{"formula": "Mg2RhSi", "sg": "P63/mmc", "case": "neutral Rh vacancy, 32-atom cell", "xc": "HSE06 hybrid DFT", "density of states within about 0.4 eV of the Fermi level [states/eV per atom]": 0.180}
{"formula": "FeNi6Ge", "sg": "#123", "case": "neutral v_Ni (next to 4 Fe and 8 Ni), supercell size: 32 atoms", "xc": "rev-vdW-DF2", "density of states within about 0.4 eV of the Fermi level [states/eV per atom]": 0.884, "spin polarisation near the Fermi level [%]": -29.54, "net spin moment of the cell [μB]": 20.2, "largest spin moment on one atom [μB]": 2.887}
{"formula": "Sn4Bi2P", "sg": "#166", "case": "neutral v_Sn (3-fold site), supercell size: 28 atoms", "xc": "HSE06 hybrid DFT", "density of states within about 0.4 eV of the Fermi level [states/eV per atom]": 0.422}
{"formula": "Mg5PdIn2", "sg": "#139", "xc": "HSE06 hybrid DFT", "density of states within about 0.4 eV of the Fermi level [states/eV per atom]": 0.357}
{"formula": "RhPdCu6", "sg": "P4/mmm", "case": "neutral Pd vacancy, 32-atom cell", "xc": "SG4", "density of states within about 0.4 eV of the Fermi level [states/eV per atom]": 0.713}
{"formula": "Ta2Mn", "sg": "#139", "case": "neutral v_Ta, supercell size: 27 atoms", "xc": "HSE12", "density of states within about 0.4 eV of the Fermi level [states/eV per atom]": 0.455}
{"formula": "WPd6Zn", "sg": "#123", "xc": "HSE06 hybrid DFT", "density of states within about 0.4 eV of the Fermi level [states/eV per atom]": 0.268}
{"formula": "RuN2", "sg": "Pnnm", "xc": "optPBE-vdW", "density of states within about 0.4 eV of the Fermi level [states/eV per atom]": 0.511}
{"formula": "Mo2Re2S5Te2Se", "sg": "#6", "xc": "r2SCAN+D3(BJ)", "density of states within about 0.4 eV of the Fermi level [states/eV per atom]": 0.383, "energy of mixing from Mo2Re2S5Te3 and Mo2Re2S5Se3 in the Pm structure [meV/atom]": -6.922}
{"formula": "CrPd9Au2", "sg": "#123", "case": "neutral He_i, supercell size: 24 atoms", "xc": "r2SCAN meta-GGA", "remark": "not the ground state", "density of states within about 0.4 eV of the Fermi level [states/eV per atom]": 1.032, "spin polarisation near the Fermi level [%]": 19.27, "net spin moment of the cell [μB]": 6.599, "largest spin moment on one atom [μB]": 3.166}
{"formula": "MnRuBiP3", "sg": "Pm", "xc": "vdW-DF-cx", "density of states within about 0.4 eV of the Fermi level [states/eV per atom]": 0.517}
{"formula": "La3In3Ga", "sg": "#2", "case": "neutral v_La (8-fold site), supercell size: 28 atoms", "xc": "HSE06 hybrid DFT", "density of states within about 0.4 eV of the Fermi level [states/eV per atom]": 0.651}
{"formula": "NaAlSi", "sg": "#129", "case": "Ga_Si, site fraction 1/8", "xc": "DFT (PBEsol)", "density of states within about 0.4 eV of the Fermi level [states/eV per atom]": 0.176}
{"formula": "TiNb3Co8", "sg": "#156", "xc": "r2SCAN meta-GGA", "remark": "doubtful", "density of states within about 0.4 eV of the Fermi level [states/eV per atom]": 1.208, "spin polarisation near the Fermi level [%]": -21.15, "largest spin moment on one atom [μB]": 1.782}
{"formula": "cubic perovskite strontium ferrate(IV)", "sg": "#221", "xc": "r2SCAN meta-GGA", "density of states within about 0.4 eV of the Fermi level [states/eV per atom]": 0.164, "spin polarisation near the Fermi level [%]": 11.82, "largest spin moment on one atom [μB]": 3.301, "experimental value": "ordered moment 2.96 μB (for Fe, at 2 K, by neutron diffraction, on a single crystal)"}
{"formula": "Sr2Pt4PdGa3", "sg": "P-4m2", "case": "Si substituting for Ga (8-fold site), 1 in 12", "xc": "r2SCAN meta-GGA", "density of states within about 0.4 eV of the Fermi level [states/eV per atom]": 0.408}
{"formula": "MgLa2MoO6", "sg": "C2/m", "case": "Au substituting for Mg, 1 in 4", "xc": "HSEsol", "density of states within about 0.4 eV of the Fermi level [states/eV per atom]": 0.071, "spin polarisation near the Fermi level [%]": 100, "net spin moment of the cell [μB]": 7, "largest spin moment on one atom [μB]": 1.091}
{"formula": "MoPt3", "sg": "#139", "xc": "r2SCAN meta-GGA", "density of states within about 0.4 eV of the Fermi level [states/eV per atom]": 0.743}
{"formula": "Ca3MgPd8", "sg": "R3m", "case": "Ti substituting for Ca (next to 3 Ca, 1 Mg and 12 Pd), 1 in 12", "xc": "mBEEF", "density of states within about 0.4 eV of the Fermi level [states/eV per atom]": 0.581, "spin polarisation near the Fermi level [%]": 2.37, "net spin moment of the cell [μB]": 1.637, "largest spin moment on one atom [μB]": 1.117}
{"formula": "IrPb4", "sg": "#125", "xc": "DFT-LDA", "density of states within about 0.4 eV of the Fermi level [states/eV per atom]": 0.507}
{"formula": "La2Pt4NiGa3", "sg": "P-4m2", "case": "neutral Ga vacancy (5-fold site), 30-atom cell", "xc": "r2SCAN meta-GGA", "density of states within about 0.4 eV of the Fermi level [states/eV per atom]": 0.600}
{"formula": "Mo7CrN8", "sg": "#156", "case": "F_N (site 4 of 4), 12.5% F doping", "xc": "HSE12s", "density of states within about 0.4 eV of the Fermi level [states/eV per atom]": 0.306}
{"formula": "Pd6Cu2B", "sg": "#225", "xc": "HISS", "remark": "doubtful", "density of states within about 0.4 eV of the Fermi level [states/eV per atom]": 0.242}
{"formula": "Hf8Ga2C3N3", "sg": "P-3m1", "xc": "r2SCAN meta-GGA", "density of states within about 0.4 eV of the Fermi level [states/eV per atom]": 0.225}